First-principles data

Formula; Symmetry; Case; Theory; Remark; Result; lab value
BaCaF₄; I4₁/amd, tetragonal; -; PET-MAD-S 1.6 (machine-learned potential); -; lowest zone-center optical phonon frequency (negative if imaginary) 45.73 cm⁻¹; -
Mg2CdZnO4; P-4m2; at 8 GPa; HSE06 hybrid DFT; -; computed bandgap energy 3.05 eV; -
NaAgPtH₆; P312, trigonal; -; HSE06 hybrid DFT; -; computed bandgap energy 2.70 eV; -
CaY₂InO; P4/mmm, tetragonal; -; DFT-LDA; without LO-TO splitting; highest Γ-point phonon frequency 417 cm⁻¹; -
Be2HgSSe2; Cmc21; -; DFT (PBEsol); -; static dielectric constant 11.3; -
delafossite AgAlO₂; R3̄m, rhombohedral; -; PET-OMAD-S (machine-learned potential); -; mean atomic volume 11.0 Å3/atom; AgAlO2 (P63/mmc): volume 11.09 Å³/atom (diffraction)
Li2AlRhO4; P2/m; -; r2SCAN+D3(BJ)-ATM; doubtful; reciprocal of the direction-averaged inverse hole effective mass 4.741 m_e; -
AuCu₂PSe₄; I4̄2m, tetragonal; -; HLE17; -; reciprocal of the direction-averaged inverse hole effective mass 0.183 m_e; -
Ta2SiGe; P2/m; -; HSE06 hybrid DFT; -; bulk modulus K 186 GPa; -
Sn₂ZrSe₆; R3̄, rhombohedral; -; rVV10; -; bulk modulus K 34 GPa; -
Mg₂SnSiAs₄; I4̄, tetragonal; -; DFT (PBEsol); -; electron effective mass m* 0.10 m_e; -
PbHgSe₂; P3m1, trigonal; -; HSE06 hybrid DFT; -; computed E_g (direct) 0.956 eV; -
CaHfNb₂B₈; Immm, orthorhombic; -; r2SCAN meta-GGA; without LO-TO splitting; highest Γ-point phonon frequency 800 cm⁻¹; -
AuCuZnAl; P4mm, tetragonal; -; SCAN; -; heat of formation -0.32 eV atom⁻¹; -
Ca₆Ni₂PdIn₃; Cmmm, orthorhombic; -; r2SCAN meta-GGA; -; "density of states within about 0.4 eV of the Fermi energy 0.578 states/eV per atom; maximum phonon frequency at Γ (simulation cell) 208.7 cm⁻¹; ΔE_mix vs. P4/mmm Ca₂PdIn and P4/mmm Ca₂NiIn 2.630 meV atom⁻¹"; -
LaS₂; P2₁/c, monoclinic; on the lattice of LaSe2; EV93; -; computed bandgap energy 1.29 eV; -
Si₂CGe; P4̄m2, tetragonal; -; vdW-DF-cx; -; "density of states within about 0.2 eV of the Fermi energy 0.164 states/eV per atom; mean carrier speed at the Fermi energy 4.551 10⁵ m/s"; -
Sn2Si7Ge; Cm; -; PET-OMAD-S (machine-learned potential); -; "aggregate compressional wave velocity V_P 5.747 km/s; transverse acoustic velocity v_T in polycrystalline form 3.192 km/s; Debye characteristic temperature from elastic data 373.5 K"; -
In₅P₂As₃; R3m, rhombohedral; -; HLE16; -; reciprocal of the direction-averaged inverse hole effective mass 0.096 m_e; -
MgLaPd₂Al; I4̄m2, tetragonal; -; DFT (PBEsol); -; "lowest zone-center optical phonon frequency (negative if imaginary) 85.60 cm⁻¹; basal-plane ρ_e-ph at 300 K 18.81 μΩ-cm; phonon-limited resistivity along the c axis at 300 K 33.80 μΩ-cm; dimensionless electron–phonon coupling λ_el-ph 0.431; mean free path of electrons at 300 K 6.204 nm"; -
MgZnTe2; I-42d; -; r2SCAN meta-GGA; -; mean atomic volume 31.1 Å3/atom; -
Na₂H₂ClF₃; Pm, monoclinic; -; r2SCAN+D3(BJ)-ATM; -; "maximum phonon frequency at Γ (simulation cell) 2150 cm⁻¹; ΔE_mix vs. Pnnm NaHF₂ and Pnnm NaHCl₂ 33.24 meV atom⁻¹"; -
TiNbC2; P-6m2; -; HISS; -; lowest zone-center optical phonon frequency (negative if imaginary) 292.7 cm⁻¹; -
Ta₂PdSi₂; Immm, orthorhombic; -; r2SCAN+SOC; -; heat of formation -0.59 eV atom⁻¹; -